compound, space group, case, measured, theory, remark, result
Al4P2AsSb, Pmm2, -, -, DFT (r2SCAN), -, formation enthalpy -0.55 eV per atom
PtCu4Al2, R3m, +1.6% uniaxial strain along [0001], -, TPSS, -, D(E) averaged from about 0.2 eV below to about 0.2 eV above E_F 0.333 states/eV per atom
Y₂ScInN₄, R3m, -, -, LAK, doubtful: it includes the strain energy of another functional's geometry, formation enthalpy -1.42 eV per atom
Ti₇C₂N₅, C2/m, "C2/m ordering, 43% unlike pairs", -, GFN1-xTB (tight binding), -, volume 9.4 Å³ per atom
NiPtAsI, P3m1, at a pressure of 6 GPa, -, DFT-PBE, -, D(E) averaged from about 0.2 eV below to about 0.2 eV above E_F 0.552 states/eV per atom; average Fermi velocity 3.815 10⁵ m/s
Sc₅Ga₂N₇, R3̄m, "biaxial ε_∥ = +1%, (0001) plane", -, PET-OMat-S+D3(BJ) (machine-learned potential), -, volume 10.9 Å³ per atom
ordered InSe₀.₅S₀.₅, -, freestanding sheet, -, DFT-PBE, -, formation enthalpy -0.53 eV per atom
NbO₂, Pbcn, -, "NbO2 (tetragonal, I41/a): density = 5.9 g/cm³ (theoretical density)", DFT-PBEsol, -, volumetric mass density 5.949 g/cm³; average distance from each atom to its closest neighbor 1.965 Å; lattice parameter a 4.845 Å; cell length b 5.645 Å; lattice constant c 5.099 Å; mean Nb-site bond distance (CN = 6) 2.046 Å
ordered Mg₀.₂Zn₀.₈O, Cm, -, -, MACE-MPA-0 (machine-learned potential), without LO-TO splitting, highest optical phonon frequency at Γ 533 cm^-1
SnSeTe, -, sheet, -, hybrid DFT (HSE06), doubtful: this k-mesh is coarse for a metal, work function φ 5.27 eV
Hf₂VCN₂, I4mm, -, -, SCAN, not the ground state, D(E) averaged from about 0.2 eV below to about 0.2 eV above E_F 0.520 states/eV per atom; largest local spin magnetic moment μ_spin 0.003 μ_B
CdZn₂O₃, Imm2, +1.5% biaxial (001) strain at constant perpendicular cell length, -, DFT-PBEsol, -, lowest ω_opt(Γ) (< 0 if imaginary) 81.10 cm^-1
ordered PtGe₀.₅Si₀.₅, Pmc2₁, uniaxially strained by -1.2% along [001], -, DFT-PBEsol, -, lattice parameter a 3.682 Å; cell length b 6.019 Å; lattice constant c 5.591 Å; volumetric mass density 13.16 g/cm³; average distance from each atom to its closest neighbor 2.434 Å; minimum distance from Ge to its nearest neighbors 2.489 Å
ordered Na₀.₅Li₀.₅Pd₃, C2/m, "biaxial ε_∥ = -2%, (001) plane", -, PET-OMat-S (machine-learned potential), -, energy relative to the unstrained structure 5.205 meV/atom; average of the two in-plane principal stresses (tension taken as positive) -2.676 GPa
SnSi3CGe3, Amm2, +1% uniaxial strain along [010], -, DFT-PBE, -, volume 19.3 Å³ per atom
Fe₂PtNi₅, P4/mmm, -, -, PET-OMat-S (machine-learned potential), -, volume 11.7 Å³ per atom
Cd2Ta2O7, Fd-3m, -, volume = 12.71 Å³/atom (diffraction), DFT-PBEsol, -, volume 12.8 Å³ per atom
face-centered cubic Al, -, -, volume = 16.60 Å³/atom (diffraction), DFT-PBE, -, volume 16.4 Å³ per atom
ordered Cd₀.₅Zn₀.₅Se, P3m1, -, -, PET-OMAD-S (machine-learned potential), -, bulk modulus B_0 55 GPa
Cu2InGaSe4, I-4, +1.5% uniaxial strain along [001], -, DFT-PBEsol, -, lattice parameter a 5.641 Å; lattice constant c 11.55 Å; volumetric mass density 5.671 g/cm³; average distance from each atom to its closest neighbor 2.429 Å; minimum distance from In to its nearest neighbors 2.607 Å; longest In bond length in the first coordination shell 2.607 Å
CuC₆, P6/mmm, keeping the AuC₆ lattice, -, r2SCAN+SOC, doubtful: it relaxed to a cell whose proportions differ from the given one's by over 8%, D(E) averaged from about 0.2 eV below to about 0.2 eV above E_F 0.138 states/eV per atom
Pt3Ni3Sn2, P-4m2, -, -, DFT-PBEsol, -, volumetric mass density 14.44 g/cm³; average distance from each atom to its closest neighbor 2.691 Å; lattice parameter a 3.843 Å; lattice constant c 7.779 Å; mean Sn-site bond distance (CN = 12) 2.729 Å
Sr₂HfMnO₆, P4/mmm, uniaxially strained by -1% along [001], -, DFT-PBE, not the ground state, largest local spin magnetic moment μ_spin 2.729 μ_B; energy relative to the unstrained structure 1.251 meV/atom; axial stress under uniaxial loading (tensile positive) -3.064 GPa
WTiCSi, R3m, -, -, DFT-PBE, -, formation enthalpy -0.37 eV per atom